First-principles data

| crystal | space group | system | method | calculated band gap [eV] | measured |
|---|---|---|---|---|---|
| CsNaLiSb | R3m, rhombohedral | - | DFT-LDA | 0.19 | - |
| tetragonal SiS2 | I-42d | - | DFT-LDA | 2.61 | - |
| YBO3 | P21/m, monoclinic | - | HSE06 hybrid DFT | 6.17 | - |
| ordered Mg0.5Zn0.5O | P-4m2, tetragonal | (001) biaxial strain, ε = -4.5% | r²SCAN0 | 4.47 | Mg0.5Zn0.5O (alloy, P63mc): band gap 4.5 eV (film) |
| MgCoGe | P4/nmm, tetragonal | - | PBEsol+DMFT | 0.00 | - |
| GaRh3 | I4/mmm, tetragonal | - | HISS | 0.00 | - |
| InAu2Sb | R-3m | +2.4% uniaxial strain along [1-100] | HSE06 hybrid DFT | 0.00 | - |
| BaPbHgO2Br2 | Cm, monoclinic | - | GGA-PBEsol | 2.70 | - |
| BaPtGa | P63/mmc, hexagonal | - | GGA-PBEsol | 0.00 | - |
| GaAlNSb | P3m1, trigonal | - | r2SCAN meta-GGA | 0.00 | - |
| Fr2NbSeICl4 | I4mm | - | GGA-PBEsol | 1.08 | - |
| Ti2Pb | P63/mmc, hexagonal | - | DFT-LDA | 0.00 | - |
| Sr2CN2F2 | P-3m1 | -0.5% uniaxial strain along [1-100] | GGA-PBEsol | 3.78 | - |
| Ni5Al3 | Cmmm, orthorhombic | (100) biaxial strain, ε = -1% | GGA-PBEsol | 0.00 | - |
| Hf3ZrO2S2 | P3m1 | - | HSE06 hybrid DFT | 0.00 | - |
| SrPdAl3 | I4mm, tetragonal | [001], [110] shear strain component = +1.12% | r2SCAN meta-GGA | 0.00 | - |
| Na2CdTe2 | P3m1, trigonal | - | GGA-PBEsol | 0.54 | - |
| Au3NbTe4 | P-43m, cubic | (110) biaxial strain, ε = -2% | HSE06 hybrid DFT | 1.44 | - |
| MgYNO | P4/mmm, tetragonal | - | LAK | 1.81 | - |
| ScAlB4 | P6/mmm, hexagonal | superlattice with a 1 + 1 repeat | HSEsol | 0.00 | - |
| Ti6PdCd | Pm-3, cubic | - | HSE06 hybrid DFT | 0.00 | - |
| MoCuAl | Fmmm, orthorhombic | lattice fixed to that of RuCuAl | HSE06 hybrid DFT | 0.00 | - |
| ordered RbAuSe1.5S0.5 | Amm2, orthorhombic | - | GGA-PBEsol | 0.94 | - |
| TaNiAl | P-6m2 | - | HSE06 hybrid DFT | 0.00 | - |